Calculated properties

Q: What does PBE+D3(BJ) give for romarchite (tin(II) oxide)?
A: The lattice constant a is 3.838 Å, the lattice constant c is 4.746 Å, the density is 6.400 g/cm³, the mean distance to the nearest neighbour is 2.243 Å, the shortest distance from Sn to its first shell of neighbours is 2.243 Å and the longest distance from Sn to its first shell of neighbours is 2.243 Å.
Experimentally, it has a = 3.8, c = 4.82 Å (B10 or B11 type) and a density of 6.45 g/cm³ (tP4).

Q: What does PBE give for Ca2ZnN2 (space group I4/mmm) (+2.4% uniaxial strain along [110])?
A: The volume is 16.5 Å³ per atom.
Measurements on unstrained Ca2ZnN2 (I4/mmm) find a volume of 16.26 Å³/atom (diffraction).

Task: estimate the PW91 result for VHfN<sub>2</sub> (space group P-6m2, no. 187).
Answer: density of states within about 0.2 eV of the Fermi level 0.441 states/eV per atom and mean Fermi velocity 3.274 10⁵ m/s

Task: estimate the HSE06@PBE result for Al<sub>3</sub>PAs<sub>2</sub> (space group Imm2, no. 44) (uniaxial [010] strain of -1.5%).
Answer: calculated smallest direct gap 2.294 eV

Q: What does PET-OMat-S (machine-learned potential) give for Zn5S3Se2 (space group I-4m2)?
A: The bulk modulus is 63 GPa.

Q: What does PBEsol give for AgCoB<sub>2</sub> (space group Amm2, no. 38)?
A: The volume is 9.8 Å³ per atom.

Task: estimate the PBE result for Fe<sub>3</sub>Mg<sub>3</sub>As<sub>4</sub> (space group P-43m, no. 215) (remark: not the ground state; doubtful).
Answer: density of states within about 0.2 eV of the Fermi level 0.564 states/eV per atom

Q: What does PET-OMAD-S+D3(BJ) (machine-learned potential) give for LiGaS<sub>2</sub> (lithium gallium disulfide) (space group Pca2<sub>1</sub>, no. 29)?
A: The shear modulus (Hill average) is 20.85 GPa, the Young's modulus (Hill average) is 54.18 GPa, the highest zone-centre vibration of the computed cell is 449.4 cm⁻¹, the energy relative to the Pna21 order is 89.72 meV/atom, the Poisson's ratio (Hill average) is 0.299 and the longitudinal speed of sound in a polycrystal is 4.890 km/s.

Task: estimate the PBE result for AgCrS<sub>2</sub> (silver chromium disulfide) (space group R3m, no. 160).
Answer: volume 18.5 Å³ per atom
Experiment gives it a volume of 17.93 Å³/atom (4 K, diffraction).

Task: estimate the PBEsol result for RuNi (space group P4/mmm, no. 123).
Answer: volume 11.9 Å³ per atom

Q: What does PBE+D3(BJ) give for an ultrathin sheet of AsI<sub>3</sub> (arsenous iodide) (both in-plane lattice constants changed by +0.5%)?
A: The electron affinity is 3.96 eV.

Q: What does PBEsol give for Zr2Cd (space group I4/mmm)?
A: The density is 7.640 g/cm³, the mean distance to the nearest neighbour is 3.034 Å, the lattice constant a is 3.034 Å, the lattice constant c is 13.93 Å and the mean distance from the Cd site to its 12 nearest neighbours is 3.130 Å.

Task: estimate the PBE result for Sn<sub>2</sub>CuAu (space group P-3m1, no. 164).
Answer: elastic Debye temperature 200.1 K

Task: estimate the LDA result for Zn<sub>2</sub>SSe (space group P3m1, no. 156).
Answer: volume 20.6 Å³ per atom

Q: What does PBEsol give for ZnMgO<sub>2</sub> (space group P4/mmm, no. 123) ((001) plane strained biaxially by -0.75%)?
A: The strain normal to the (001) plane is 0.666 %.

Q: What does PBE give for AgMgP (space group Pnma, no. 62) ((001) plane strained biaxially by +3%)?
A: The energy relative to the unstrained cell is 8.243 meV/atom and the mean in-plane stress, positive in tension is 2.350 GPa.

Task: estimate the PBEsol result for Ga<sub>2</sub>CdGeN<sub>4</sub> (space group I-4, no. 82) (under biaxial strain of +1.5% in the (001) plane, other dimensions fixed).
Answer: mean electron effective mass 0.11 electron masses

Task: estimate the PBE result for Pb<sub>2</sub>LaNaO<sub>6</sub> (space group P4/mmm, no. 123) (remark: doubtful: it includes the strain energy of another functional's geometry).
Answer: formation energy -1.51 eV per atom

Q: What does PBE+D4 give for indium monoantimonide-I (under biaxial strain of +2% in the (111) plane, other dimensions fixed)?
A: The energy relative to the unstrained cell is 8.428 meV/atom and the mean in-plane stress, positive in tension is 1.834 GPa.

Task: estimate the AM05 result for stishovite (silicon(IV) oxide).
Answer: calculated smallest direct gap 5.410 eV
Experimentally, SiO2 (P42/mnm) has an optical gap of 8.75 eV (single crystal, 290 K, optical absorption threshold).

Q: What does PBEsol give for Ni<sub>2</sub>CoSi<sub>6</sub> (space group Immm, no. 71) ((001) plane strained biaxially by +0.75%)?
A: The volume is 12.8 Å³ per atom.

Q: What does LDA give for an ultrathin sheet of FeNiPBr (uniaxial strain of +1.6% in the sheet plane, transverse to the shortest primitive vector) (remark: doubtful)?
A: The work function is 4.86 eV.

Q: What does PBE give for ZrTaN<sub>2</sub> (space group P4/mmm, no. 123)?
A: The density of states within about 0.2 eV of the Fermi level is 0.399 states/eV per atom.

Q: What does HSE06@PBE give for Ga<sub>5</sub>P<sub>2</sub>As<sub>3</sub> (space group Cm, no. 8)?
A: The calculated smallest direct gap is 1.809 eV.
Experimentally, GaAs0.6P0.4 (alloy, F-43m) has a band gap of 1.91 eV (300 K).